Simulation summary

r2SCAN gives Sb3 Sn1 Ti2 (space group Cmcm) a formation enthalpy of -0.4 eV per atom.

r2SCAN predicts that AuAsO4 (space group C2/c) has a formation enthalpy of -0.8 eV per atom.

r2SCANh gives Ag1 C2 Fe1 O6 (space group R-3) a formation enthalpy of -1.4 eV per atom.

r2SCAN gives Ac1 Lu1 S3 (space group Cmcm) a formation enthalpy of -2.5 eV per atom.

r2SCAN predicts that Li3 N3 O2 P2 (space group P2₁) has a formation enthalpy of -1.6 eV per atom.

r2SCAN predicts that As4 K1 Ru4 Sr1 (space group P4/mmm) has a formation enthalpy of -0.6 eV per atom.

r2SCAN gives Ta2VPN (space group Cmcm) a formation enthalpy of -1.0 eV per atom.

r2SCAN gives Al2 Ca1 P2 (space group P6₃/mmc) a formation enthalpy of -0.9 eV per atom.

r2SCAN+D4 gives (C₄H₆ON₃)(HSO₄) (space group Cc) a formation enthalpy of -0.7 eV per atom.

r2SCAN gives Nb1 O5 Ti4 (space group C2/m) a formation enthalpy of -2.6 eV per atom.

PBE gives C40 tantalum digermanide a formation enthalpy of -0.2 eV per atom.

r2SCAN+rVV10 predicts that CsSnBSe3 (space group Cc) has a formation enthalpy of -0.5 eV per atom.

r2SCAN predicts that Ti3Mo2Mn10Al5 (space group C2/m) has a formation enthalpy of -0.2 eV per atom.

r2SCAN gives Co1 O6 Os1 Ta1 (space group P4₂nm) a formation enthalpy of -1.9 eV per atom.

r2SCAN gives Fe1 N2 Sr1 (space group I-42d) a formation enthalpy of -0.5 eV per atom.

r2SCAN+rVV10 gives layered perovskite K₂SrTa₂O₇ a formation enthalpy of -3.1 eV per atom.

r2SCAN predicts that aluminum orthotantalate (AlTaO₄) (space group C2/m) has a formation enthalpy of -3.2 eV per atom.

r2SCAN+rVV10 predicts that Cu1 S1 Tl1 (space group P2₁3) has a formation enthalpy of -0.3 eV per atom. In the lab, Cu1 S1 Tl1 (phase not stated) shows a formation enthalpy of -88.3 kJ/mol, or -0.305 eV/atom (298 K, EMF).

HSE06 predicts that In1 O6 Sr2 Ta1 (space group Fm-3m) has a formation enthalpy of -2.7 eV per atom.

r2SCAN gives Ca2 Cu11 Pd6 (space group R-3m) a formation enthalpy of -0.3 eV per atom.

r2SCAN gives Cd1 O4 Tl1 V1 (space group Cc) a formation enthalpy of -1.9 eV per atom.

r2SCAN gives Si6 Tc7 U4 (space group Im-3m) a formation enthalpy of -0.6 eV per atom.

r2SCAN+rVV10 predicts that Ba1 Bi1 S2 Te1 (space group P2₁) has a formation enthalpy of -1.1 eV per atom.

r2SCAN predicts that BiO2 (space group C2/c) has a formation enthalpy of -1.1 eV per atom.

r2SCAN+rVV10 predicts that barium disilicate (BaSi₂O₅) (space group P-3) has a formation enthalpy of -3.0 eV per atom. In the lab, BaSi2O5 (Pnma) shows a formation enthalpy of -609 kcal/mol (298 K).

HSE06 gives B2 K1 Na1 O4 (space group Pmn2₁) a formation enthalpy of -2.3 eV per atom.

r2SCAN gives gadolinium oxide fluoride (GdOF) (space group R-3m) a formation enthalpy of -4.1 eV per atom. In experiments on it, the formation enthalpy is -1201 kJ/mol, or -4.148 eV/atom (powder, 298 K, oxide melt drop solution calorimetry).

r2SCAN+U gives thallium manganese trichloride (TlMnCl₃) (space group Pnma) a formation enthalpy of -1.5 eV per atom.

r2SCAN+rVV10 gives Ba2 F2 Se1 (space group P-3m1) a formation enthalpy of -3.5 eV per atom.

r2SCAN predicts that Hg1 Y1 (space group Pm-3m) has a formation enthalpy of -0.6 eV per atom.

PBE+U gives Fe2 O5 V1 (space group C2/c) a formation enthalpy of -2.0 eV per atom.

r2SCAN predicts that B6 Co5 Mg3 Ni4 (space group P2) has a formation enthalpy of -0.3 eV per atom.